Simulation summary

Task: estimate the LDA result for As3 Bi3 Ga5 In1 [P3m1].
Answer: formation energy per atom -0.04 eV/atom

Task: estimate the r2SCAN result for K1 La1 O6 Zr2 [Amm2] (remark: doubtful: it includes the strain energy of another functional's geometry).
Answer: formation energy per atom -3.48 eV/atom

Q: What does PBE give for Cu2 La1 [P6/mmm]?
A: The formation energy per atom is -0.22 eV/atom.

Task: estimate the MACE-MPA-0 (machine-learned potential) result for Fe2 Pd1 Pt1 [Pmmm].
Answer: formation energy per atom -0.15 eV/atom

Task: estimate the rev-vdW-DF2 result for Cl2 Cr1 N2 V1 [P-6m2] (remark: not the ground state).
Answer: formation energy per atom -0.44 eV/atom

Task: estimate the PET-OMat-S+D3(BJ) (machine-learned potential) result for Cd6 S7 Zn1 [I-4m2].
Answer: formation energy per atom -0.70 eV/atom

Q: What does PBEsol give for La1 Zn1 [Pm-3m]?
A: The formation energy per atom is -0.28 eV/atom.
Experiment gives La1 Zn1 (Pm-3m) a formation enthalpy of -59.99 kJ/mol (powder, 298 K, solution calorimetry in liquid tin).

Task: estimate the PBEsol result for O6 Pb2 Ti1 Zr1 [I4mm].
Answer: formation energy per atom -2.45 eV/atom

Task: estimate the PBE result for Al1 La1 O6 Sn1 Ti1 [F-43m].
Answer: formation energy per atom -2.75 eV/atom

Task: estimate the r²SCAN+rVV10 result for Mo1 S3 Se1 Ti1 [P3m1] (remark: doubtful: it includes the strain energy of another functional's geometry).
Answer: formation energy per atom -1.13 eV/atom

Q: What does r2SCAN give for Al5 Ga1 Zr6 [C2/m] (remark: doubtful: it includes the strain energy of another functional's geometry)?
A: The formation energy per atom is -0.50 eV/atom.

Q: What does PBE give for Au2 Cu1 Sn1 [P2_1/m] (remark: doubtful: it includes the strain energy of another functional's geometry)?
A: The formation energy per atom is -0.04 eV/atom.

Task: estimate the r2SCAN result for Cl1 Ni2 P1 [P4mm] (remark: doubtful: it includes the strain energy of another functional's geometry).
Answer: formation energy per atom -0.17 eV/atom

Q: What does PBE give for Ge1 O4 Sn1 [P-42_1m] (remark: doubtful: it includes the strain energy of another functional's geometry)?
A: The formation energy per atom is -1.58 eV/atom.

Q: What does SevenNet-0 (machine-learned potential) give for As4 Au1 Gd2 [P-4m2]?
A: The formation energy per atom is -0.89 eV/atom.

Q: What does PBE give for Hg3 Se2 Sn1 Te2 [Pmmm] (remark: doubtful: it includes the strain energy of another functional's geometry)?
A: The formation energy per atom is -0.17 eV/atom.